{"compound": "RbKGeF6", "space_group": "P3m1", "system": "(11-20) surface, 5.9 Å slab", "method": "DFT (PBE)", "electron affinity [eV]": 2.05}
{"compound": "Au3CuIn2", "space_group": "P4mm", "system": "(110) surface, 5.0 Å slab", "method": "r2SCAN+D4", "remark": "doubtful: it includes the strain energy of another functional's geometry", "surface energy [J/m2]": 0.68}
{"compound": "alpha-TiCl3", "space_group": "R-3", "method": "PBE+D3(BJ)", "lattice constant a [Å]": 5.944, "lattice constant c [Å]": 17.52, "density [g/cm³]": 2.866, "mean distance to the nearest neighbour [Å]": 2.410, "mean spacing of the layers [Å]": 5.841, "observed": "a = 6.122, c = 17.5 Å (α, X-ray diffraction), density 2.66 g/cm³ (α, 293 K, pycnometry)"}
{"compound": "tetragonal barium peroxide", "space_group": "I4/mmm", "method": "MACE-MPA-0 (machine-learned potential)", "volume [Å³/atom]": 17.4, "observed": "volume 16.33 Å³/atom (diffraction)"}
{"compound": "gallium antimonide", "space_group": "I-4m2", "system": "(100) surface, 16.4 Å slab", "method": "DFT-LDA", "remark": "doubtful: it includes the strain energy of another functional's geometry", "surface energy [J/m2]": 0.54}
{"compound": "CsRbPtCl3Br3", "space_group": "R3m", "method": "DFT (PBE)", "bulk modulus [GPa]": 9}
{"compound": "BaSrSnTiO6", "space_group": "F-43m", "method": "DFT (PBE)", "remark": "doubtful", "hole mass (harmonic mean over directions) [m_e]": 1.157}
{"compound": "rhombohedral bismuth telluride", "system": "freestanding sheet, 2 monolayers", "method": "DFT-LDA", "electron affinity [eV]": 4.53, "observed": "Bi2Te3 (R-3m): electron affinity 5.2 eV"}
{"compound": "AgSbTe2", "space_group": "R-3m", "system": "(11-20) surface, 8.6 Å film", "method": "DFT (PBEsol)", "mean distance to the nearest neighbour [Å]": 2.822, "distance between the film's outermost nuclei [Å]": 6.456, "shortest distance between two atoms [Å]": 2.792}
{"compound": "InGaAsSb", "space_group": "P3m1", "method": "DFT (PBEsol)", "volume [Å³/atom]": 28.3}
{"compound": "chromium phosphide", "system": "(001) thin film, approximately 9 Å thick", "method": "DFT (PBEsol)", "remark": "doubtful", "work function [eV]": 4.95}
{"compound": "AlBAsSb", "space_group": "R3m", "system": "(11-20) surface, 7.8 Å slab", "method": "WC", "remark": "doubtful: it includes the strain energy of another functional's geometry", "surface energy [J/m2]": 0.29}
{"compound": "NiH", "space_group": "Fm-3m", "system": "(110) surface, 21.1 Å film", "method": "DFT (PBE)", "distance between the film's outermost nuclei [Å]": 19.61, "shortest distance between two atoms [Å]": 1.724}
{"compound": "Ca3PCl3", "space_group": "Pm-3m", "system": "neutral Cl vacancy, 28-atom cell", "method": "PBE0@PBE", "remark": "doubtful", "computed widest gap near the Fermi level [eV]": 1.863, "net spin moment of the cell [μB]": 1}
{"compound": "LiO4I", "space_group": "I4_1/a", "system": "freestanding sheet, 3 monolayers", "method": "PBE0@PBE", "ionization energy [eV]": 10.38}
{"compound": "zinc-blende hafnium carbide", "system": "(110) surface, 10.6 Å slab", "method": "DFT (PBEsol)", "electron affinity [eV]": 3.05}
{"compound": "Mg2HgZnSe4", "space_group": "Cm", "system": "(010) surface, 8.4 Å slab", "method": "DFT (PBEsol)", "ionization energy [eV]": 6.00}
{"compound": "Mg2HgZnTe4", "space_group": "R3m", "method": "PET-MAD-S 1.6 (machine-learned potential)", "remark": "without LO-TO splitting", "highest zone-center phonon frequency [cm-1]": 294}
{"compound": "MgCdCr4Se8", "space_group": "F-43m", "method": "PBEsol+U", "mean electron effective mass [m_e]": 0.44}
{"compound": "orthorhombic perovskite scandium aluminate", "system": "(001) surface, 7.5 Å slab", "method": "DFT (PBE)", "electron affinity [eV]": 2.84}
{"compound": "Ni2GeSi", "space_group": "Pmn2_1", "method": "DFT (PBE)", "lattice constant a [Å]": 3.399, "lattice constant b [Å]": 5.324, "lattice constant c [Å]": 5.734, "density [g/cm³]": 6.981, "mean distance to the nearest neighbour [Å]": 2.322, "shortest distance between two atoms [Å]": 2.279}
{"compound": "CuAlTe2", "space_group": "I-42d", "system": "(110) surface, 4.3 Å film", "method": "DFT (PBE)", "ionization energy [eV]": 5.50}
{"compound": "Li2AgP", "space_group": "P6_3/mmc", "method": "revPBE", "density of states within about 0.2 eV of the Fermi level [states/eV per atom]": 0.074}
{"compound": "aluminium phosphate", "space_group": "P2_1", "system": "(001) surface, 4.5 Å slab", "method": "DFT-LDA", "remark": "doubtful: it includes the strain energy of another functional's geometry", "surface energy [J/m2]": 0.55}